Calculated properties

## orthorhombic ZrRu2Nb2N5 [Imm2]
r2SCAN results
density of states within about 0.2 eV of the Fermi level: 0.467 states/eV per atom

## hexagonal MgCuO2 [P-6m2]
PBEsol results
density of states within about 0.2 eV of the Fermi level: 0.449 states/eV per atom
mean Fermi velocity: 2.953 10⁵ m/s

## PdFe5 [P-6m2]
r2SCAN results
density of states within about 0.2 eV of the Fermi level: 0.972 states/eV per atom
spin polarisation near the Fermi level: -71.23 %
largest spin moment on one atom: 2.846 μB

## orthorhombic Cr4NbN5 [Immm], with the lattice vectors of Ti4NbN5
PBE results
density of states within about 0.2 eV of the Fermi level: 0.424 states/eV per atom
spin polarisation near the Fermi level: 27.83 %
largest spin moment on one atom: 2.476 μB

## orthorhombic SrPbRu2O6 [Amm2]
PBEsol results
density of states within about 0.2 eV of the Fermi level: 0.552 states/eV per atom

## orthorhombic RuCo5 [Amm2], biaxially strained by +1.5% in the (100) plane
PBEsol results
density of states within about 0.2 eV of the Fermi level: 1.155 states/eV per atom
spin polarisation near the Fermi level: -13.40 %
largest spin moment on one atom: 1.679 μB
mean in-plane stress, positive in tension: 7.192 GPa

## tetragonal RbMoRuAs2 [I-4m2], uniaxial [110] strain of +0.8%
AM05 results
density of states within about 0.2 eV of the Fermi level: 0.615 states/eV per atom

## orthorhombic AgCuAu2Sn2 [Immm], uniaxial [001] strain of +1.5%
PBE+rVV10L results
density of states within about 0.2 eV of the Fermi level: 0.361 states/eV per atom

## cubic LaFeO3 [Pm-3m]
r2SCAN results
density of states within about 0.2 eV of the Fermi level: 0.311 states/eV per atom
spin polarisation near the Fermi level: -37.91 %
largest spin moment on one atom: 3.568 μB
expt.: LaFeO3 (orthorhombic perovskite, Pnma): ordered moment = 3.9 μB (for Fe)

## PtNi2 [P-3m1]
PBE results
density of states within about 0.2 eV of the Fermi level: 1.521 states/eV per atom
mean Fermi velocity: 2.904 10⁵ m/s
spin polarisation near the Fermi level: -74.11 %
largest spin moment on one atom: 0.759 μB

## HfNb2CN2 [P3m1], +6.75% shear strain between [1-100] and [0001]
r2SCAN results
density of states within about 0.2 eV of the Fermi level: 0.387 states/eV per atom
energy relative to the unstrained cell: 34.05 meV/atom
shear stress: 14.44 GPa

## cubic indium [Fm-3m]
PBE+SOC results
density of states within about 0.2 eV of the Fermi level: 0.441 states/eV per atom
mean Fermi velocity: 14.84 10⁵ m/s